DFT results

According to EAM (force field), MgTi₃Fe₈ in No. 160 has a G_H of 79.83 GPa, a Young's modulus (Voigt–Reuss–Hill average) of 207.7 GPa, a c11 of 285.5 GPa, a c12 of 122.3 GPa, a c13 of 115.8 GPa and a c33 of 288.0 GPa.

According to HSE06+D3, β-acetonitrile (MeCN) in No. 36 (remark: doubtful: two programs disagree under rVV10) has a lattice parameter a of 6.003 angstrom. In experiments on it, a = 6.187, b = 5.282, c = 7.887 Å (206 K, diffraction, on the paper's own axes).